compound; symmetry; system; theory; remark; result; measured
Ti5Co6Ni; Immm; -; r²SCAN; -; "lattice constant a 3.991 Å; lattice constant b 6.218 Å; lattice constant c 11.90 Å; density 7.329 g/cm³; mean distance to the nearest neighbour 2.453 Å; shortest distance from Ni to its first shell of neighbours 2.599 Å"; -
Ba5Se4Te; I4/m; on the lattice of Sr5Se4Te; GGA-PBEsol; -; "elastic constant C33 177.3 GPa; elastic constant C44 9.34 GPa; Poisson's ratio (Hill average) 0.341; longitudinal speed of sound in a polycrystal 4.227 km/s; transverse speed of sound in a polycrystal 2.077 km/s; elastic Debye temperature 220.7 K"; -
BaSrSc4O8; P-31m; -; GGA-PBEsol; -; volume 16.4 Å³ per atom; -
oxygen; Cmme; -; HSE06+D3(BJ); doubtful: it relaxed to a cell whose proportions differ from the given one's by over 8%; energy relative to the C2/m structure 402.9 meV/atom; -
Ag3PO4; P-43n; -; MACE-MPA-0+D3(BJ) (machine-learned potential); -; volume 13.9 Å³ per atom; volume = 13.68 Å³/atom (diffraction)
InGa4AlAs6; Pmm2; -; HSEsol; -; "computed smallest direct gap 1.190 eV; median energy of the optical transitions 4.636 eV"; -
K2H2Te; C2/c; -; HSE; -; volume 27.8 Å³ per atom; -
CdSiH6; R-3; -; r²SCAN; -; "density of states within about 0.2 eV of the Fermi level 0.057 states/eV per atom; shear modulus (Hill average) 21.31 GPa; Young's modulus (Hill average) 50.53 GPa; elastic constant C11 46.93 GPa; elastic constant C12 4.81 GPa; elastic constant C13 19.19 GPa"; -
TiIrCoRu; F-43m; -; r²SCAN; -; "density 11.71 g/cm³; mean distance to the nearest neighbour 2.641 Å; lattice constant a 6.099 Å; mean distance from the Ru site to its 8 nearest neighbours 2.641 Å"; -
zinc-blende MgSe; F-43m; +2.25% shear strain between [001] and [110]; mBEEF; -; "hole mass (harmonic mean over directions) 0.630 m_e; energy relative to the unstrained cell 1.208 meV/atom; shear stress 0.658 GPa"; -
nickel(III) chloride; R-3c; -; PBEsol+SOC; -; "largest spin moment on one atom 0.472 μB; largest orbital moment on one atom, in size 0.041 μB"; -
FrCsPtH2; P4/nmm; -; LAK; doubtful: it includes the strain energy of another functional's geometry; energy relative to the P4/mmm order -0.749 meV/atom; -
SnPt4S7Se3; P3m1; -; DFT-LDA; -; density of states within about 0.4 eV of the Fermi level 0.116 states/eV per atom; -
RaPtCl6; R-3m; ε_biax = -0.75% in the (0001) plane; LAK; -; computed smallest direct gap 2.156 eV; -
Pb6SSe4Te; P3m1; ε_biax = -2.4% in the (0001) plane; N12; -; volume 28.6 Å³ per atom; -
epsilon-cobalt metal; P4_132; ε_biax = -1.2% in the (001) plane; GGA-PBEsol; -; volume 10.5 Å³ per atom; unstrained Co (Fm-3m): volume = 11.13 Å³/atom (291 K, diffraction)